Computed values

triclinic C6H5BrN2 in P-1; rVV10; calculated band gap 1.8 eV
Ni7Pt2 in P-31m; EAM (force field); volume 11 Å³ per atom
orthorhombic BaCaHgP2 in Cmc2_1; PET-OMat-S (machine-learned potential) (remark: without LO-TO splitting); top optical phonon 249 cm⁻¹
Pb2HfSnO6 in P4/mmm; DFT (r2SCAN); volume 14 Å³ per atom
Pt2NiAl3 in P-4m2; PET-OMat-S (machine-learned potential); bulk modulus 134 GPa
monoclinic C8H10P2 in P2_1/c; r2SCAN+D3(BJ)-ATM; calculated smallest direct gap 3.796 eV
tetragonal Ti2Fe3Al in P4/mmm, under uniaxial strain of +2% in the [001] direction; EAM (force field); volume 14 Å³ per atom
rhombohedral Mn7S2Te5 in R3m; DFT (r2SCAN); calculated band gap 0.3 eV
monoclinic BiAs2InSe2Te4 in Pm, (001)-plane biaxial strain: -3%; hybrid DFT (HSE06); calculated band gap 0.4 eV
hexagonal Ta6FeBi2 in P-62m; hybrid DFT (HSE06); lowest optical phonon at the zone centre (negative if imaginary) -32.72 cm⁻¹
tetragonal Sr2TeSe2 in I4/mmm, at 1 gigapascals; PET-MAD-S 1.6+D3(BJ) (machine-learned potential); volume 29 Å³ per atom
tetragonal Sr3ZnS4 in P4/mmm; DFT-LDA; energy of formation -1.7 eV per atom
monoclinic Au3BiS4 in C2/m; hybrid DFT (HSE06); calculated band gap 0.0 eV
monoclinic TlFeSe2 in C2/m; DFT (PBEsol) (remark: not the ground state; doubtful); volume 23 Å³ per atom [lab value: volume = 25.75 Å³/atom (diffraction)]
orthorhombic Nb4VB6 in Cmmm; SOGGA11; volume 11 Å³ per atom
monoclinic Ag2GeS3 in Cc, (001)-plane biaxial strain: -3%; DFT (PBEsol); longest distance from Ag to its first shell of neighbours 2.566 Å; strain normal to the (001) plane 3.191 %
monoclinic Cs2CdSbH in P2_1/m; mBJ (remark: doubtful); hole mass (harmonic mean over directions) 0.461 m_e
monoclinic ZrMo2SnS8 in P2/m, at 4 gigapascals; DFT-LDA; calculated band gap 0.0 eV
InSiTe3, sheet; hybrid DFT (HSE06); lattice constant a 7.078 Å; mean distance to the nearest neighbour 2.565 Å; height between the outermost atoms 3.764 Å; shortest distance from Te to its first shell of neighbours 2.505 Å; longest distance from Te to its first shell of neighbours 2.505 Å
orthorhombic C12H8O4S4 in C222_1, (001)-plane biaxial strain: -1.2%; BLYP+D3; mean electron mass 1.72 electron masses
antiperovskite Yb3AlC; DFT (PBEsol); longitudinal speed of sound in a polycrystal 2.742 km/s; transverse speed of sound in a polycrystal 1.189 km/s; elastic Debye temperature 139.2 K
cubic Zn2Pd6B in Fm-3m; mBEEF; volume 14 Å³ per atom
orthorhombic ordered MgSe0.25S0.25Te0.5 in Ama2; DFT (r2SCAN); mean electron mass 0.25 electron masses
tetragonal Pt5Co2Sn in I4/mmm; hybrid DFT (HSE06); density of states within about 0.2 eV of the Fermi level 0.300 states/eV per atom; spin polarisation near the Fermi level 23.89 %; largest spin moment on one atom 2.414 μB